Calculated properties

ordered Hf<sub>0.5</sub>Ti<sub>0.5</sub>Ag (space group P4mm, No. 99), (110) slab, 9.4 Å thick layer
functional: r²SCAN
average nearest-neighbor distance: 2.756 Å
geometric slab thickness excluding atomic radii: 7.256 Å
shortest interatomic distance: 2.644 Å

intermetallic Pt<sub>4</sub>Ni (space group I4/m, No. 87), (110) slab, 4.3 Å thick layer
functional: BEEF-vdW
DOS within ~0.2 eV of E<sub>F</sub>: 1.739 states/eV per atom
near-E<sub>F</sub> spin polarization: -38.49 %
largest local magnetic moment (spin contribution): 0.833 μ_B

Ti<sub>4</sub>BiN<sub>2</sub>S (space group P-6m2, No. 187)
functional: AM05
DOS within ~0.4 eV of E<sub>F</sub>: 0.536 states/eV per atom

Ta4Mo3 (space group R3m), W substituting for Mo (next to 1 Mo and 7 Ta), 1 in 12
functional: r²SCAN
unit-cell edge length a: 4.575 Å
c lattice constant: 19.53 Å
doped-site bond distance d<sub>avg</sub>, averaged over the 8 nearest neighbours: 2.787 Å
ΔV/V (per-atom volumes): 0.083 %

Ga4N3As (space group Pm), neutral Ga vacancy (site 2 of 4), 32-atom cell, from the pure elements
functional: vdW-DF3-opt1
remark: doubtful: it includes the strain energy of another functional's geometry
E<sub>f</sub>: 2.50 eV

YBO<sub>2</sub>Se (space group Cmc2<sub>1</sub>, No. 36), sulfur-on-oxygen substitution (next to 2 B), 1 of 12 replaced
functional: HSE
calculated largest energy gap near the Fermi level: 3.311 eV
calculated HOMO-LUMO gap: 3.311 eV
expt.: undoped YBO2Se (Cmc21): band gap 3.45 eV (optical)

LaSF (space group P63/mmc), neutral F vacancy, 24-atom cell
functional: GGA-PBEsol
remark: doubtful
total magnetic moment per cell: 0.407 μ_B
largest local magnetic moment (spin contribution): 0.050 μ_B

orthorhombic WO<sub>3</sub> (space group Pbcn, No. 60), ruthenium-on-tungsten substitution, 1 of 8 replaced
functional: r²SCAN
total magnetic moment per cell: 2 μ_B